Calculated properties

Compound, Symmetry, System, Method, Remark, Result, experimental value
CaAu₂F₈, #97, p-type conduction, HSE06 + spin-orbit coupling, -, Seebeck coefficient at 300 K (doping 1e+18 per cm³) 759 μV/K; Seebeck coefficient at 300 K (doping 1e+19 per cm³) 561 μV/K; Seebeck coefficient at 300 K (doping 1e+20 per cm³) 365 μV/K; Seebeck coefficient at 300 K (doping 1e+21 per cm³) 185 μV/K, -
cubic Rb₂KInF₆, -, -, DFT-r2SCAN, has imaginary modes; without LO-TO splitting, top optical phonon 524 cm-1, highest zone-centre phonon = 507 cm⁻¹ (Raman scattering)
chalcopyrite cadmium silicon phosphide, -, Si 2p3/2 XPS peak, DFT-HSE06, -, binding energy from the valence band top 99.67 eV, -
Ba2SnSbAs, P21/m, holes, r2SCAN + spin-orbit coupling, "The undoped crystal's own electrons and holes change the coefficient by 10 μV/K or more up to 10¹⁹ per cm³ at 300 K, up to 10²⁰ at 600 K and up to 10²⁰ at 900 K, and the second set's often at heavier doping and lower temperature too. Those values, of which some even have their sign reversed, hang on the gap, and on giving electrons and holes the same relaxation time. r2SCAN usually makes a gap too narrow. HSE06 gives these bands a gap of 0.28 eV", Seebeck coefficient at 900 K (doping 1e+18 per cm³) -102 μV/K; Seebeck coefficient at 900 K (doping 1e+19 per cm³) -76 μV/K; Seebeck coefficient at 900 K (doping 1e+20 per cm³) 119 μV/K; Seebeck coefficient at 900 K (doping 1e+21 per cm³) 49 μV/K, -
SC16 gallium(III) arsenide, #205, -, DFT-r2SCAN, -, mean on site force constant (Ga) 132 N/m; mean on site force constant (As) 160 N/m, -
Ca₂HfO₄, #55, at T = 300 K, DFT-r2SCAN, -, lattice thermal conductivity (a) 6.7 W/(m K); lattice thermal conductivity (b) 6.1 W/(m K); lattice thermal conductivity (c) 15 W/(m K), -
CaAl2O4, P21/c, -, DFT-r2SCAN, -, rms displacement along one axis at 0 K (Ca) 0.051 Å; rms displacement along one axis at 0 K (Al) 0.044 Å; rms displacement along one axis at 0 K (O) 0.058 Å, -
silver copper sulfide (AgCuS), #63, -, DFT-r2SCAN, -, spontaneous polarisation 0.0 μC/cm², -
Ca₂AgScTe₄, #10, p-type conduction, r2SCAN + spin-orbit coupling, "The undoped crystal's own electrons and holes change the coefficient by 10 μV/K or more up to 10¹⁹ per cm³ at 600 K and up to 10²⁰ at 900 K, and the second set's often at heavier doping and lower temperature too. Those values, of which some even have their sign reversed, hang on the gap, and on giving electrons and holes the same relaxation time. r2SCAN usually makes a gap too narrow. HSE06 gives these bands a gap of 0.77 eV", Seebeck coefficient at 900 K (doping 1e+18 per cm³) -27 μV/K; Seebeck coefficient at 900 K (doping 1e+19 per cm³) 64 μV/K; Seebeck coefficient at 900 K (doping 1e+20 per cm³) 205 μV/K; Seebeck coefficient at 900 K (doping 1e+21 per cm³) 100 μV/K, -
ErSCl, #59, at T = 300 K, r2SCAN+rVV10, -, frequency below which heat is carried (50%) 47 cm-1; frequency below which heat is carried (90%) 123 cm-1, -
Sr₂BiIn₃O₈, #160, at T = 300 K, DFT-r2SCAN, -, lattice thermal conductivity 4.3 W/(m K); isotopically pure lattice thermal conductivity 4.3 W/(m K); lattice thermal conductivity in 100 nm grains 2.7 W/(m K); lattice thermal diffusivity 2.0 mm²/s; isochoric heat capacity 2.17 MJ/(m³ K); heat capacity weighted anharmonic linewidth percent of frequency 2.6, -
Ta₂Ru₃Sn₂, #160, p-type conduction, HSE06 + spin-orbit coupling, -, Seebeck coefficient at 900 K (doping 1e+18 per cm³) 344 μV/K; Seebeck coefficient at 900 K (doping 1e+19 per cm³) 487 μV/K; Seebeck coefficient at 900 K (doping 1e+20 per cm³) 301 μV/K; Seebeck coefficient at 900 K (doping 1e+21 per cm³) 122 μV/K, -
CuNiFeF₆, #102, at T = 300 K, r2SCAN+U, -, lattice thermal conductivity (a) 3.8 W/(m K); lattice thermal conductivity (b) 3.8 W/(m K); lattice thermal conductivity (c) 3.3 W/(m K), -
Bi₂NiGaO₆, #146, at T = 300 K, r2SCAN+U, -, lattice thermal conductivity 4.5 W/(m K); isotopically pure lattice thermal conductivity 4.5 W/(m K); lattice thermal conductivity in 100 nm grains 2.8 W/(m K); lattice thermal diffusivity 1.6 mm²/s; isochoric heat capacity 2.81 MJ/(m³ K); heat capacity weighted anharmonic linewidth percent of frequency 3.6, -
CuInTiS4, Imma, holes, r2SCAN + spin-orbit coupling, "The undoped crystal's own electrons and holes change the coefficient by 10 μV/K or more up to 10¹⁹ per cm³ at 300 K, up to 10²⁰ at 600 K and up to 10²¹ at 900 K, and the second set's often at heavier doping and lower temperature too. Those values hang on the gap, and on giving electrons and holes the same relaxation time. r2SCAN can close a real gap. HSE06 gives these bands a gap of 0.58 eV", highest power factor over relaxation time (300 K) 16 ×10¹⁰ W/(m K² s); highest power factor over relaxation time (600 K) 36 ×10¹⁰ W/(m K² s); highest power factor over relaxation time (900 K) 45 ×10¹⁰ W/(m K² s), -
BiTaO4, I41/a, -, DFT-r2SCAN, -, mean longitudinal polar phonon 55 meV, -
Y₂ZnO₄, #12, -, DFT-r2SCAN, -, rms displacement along one axis at 298 K (Y) 0.067 Å; rms displacement along one axis at 298 K (Zn) 0.115 Å; rms displacement along one axis at 298 K (O) 0.080 Å, -
CdZn₄Se₅, #160, -, DFT-r2SCAN, -, computed least direct gap 1.40 eV, "Cd0.2Zn0.8Se (alloy, zincblende, F-43m): band gap = 2.37 eV (film, 300 K, spectroscopic ellipsometry)"
La₄RuRh₂, #12, -, DFT-r2SCAN, -, resistivity rise at 300 K 0.34 % per K; resistivity at 77 K 15 μΩ cm; resistivity of 8nm wire along best of three axes at 300 K 66 μΩ cm; current weighted mean free path at 300 K 4.5 nm; Drude lifetime at 300 K 9.9 fs; electronic thermal conductivity by Wiedemann Franz at 300 K 10 W/(m K), -
tetragonal Zr₂Fe, -, -, DFT-r2SCAN, -, vibrational free energy (50 K) 25 meV/atom; vibrational free energy (100 K) 20 meV/atom; vibrational free energy (200 K) -2 meV/atom; vibrational free energy (298 K) -35 meV/atom; vibrational free energy (600 K) -181 meV/atom; vibrational free energy (1000 K) -435 meV/atom, -
Ba₂Cd(BO₃)₂, #12, at T = 600 K, DFT-r2SCAN, -, frequency below which heat is carried in 100 nm grains (50%) 55 cm-1; frequency below which heat is carried in 100 nm grains (90%) 262 cm-1, -
Ca2MgS3, P-3m1, at 600 K, DFT-r2SCAN, -, frequency below which heat is carried in 100 nm grains (50%) 130 cm-1; frequency below which heat is carried in 100 nm grains (90%) 246 cm-1, -
In₂Te₂S, #109, -, HSE06 + spin-orbit coupling, -, undoped carriers of each sign (900 K) 1.1e+15 per cm³, -
Ba₂GeTe₄, #40, -, r2SCAN and r2SCAN+rVV10, -, electronic permittivity 7.11; ionic permittivity 5.01; refractive index 2.67; birefringence 0.117; reflectance below the gap 0.207; electronic polarisability 43.4 Å³ per formula unit, -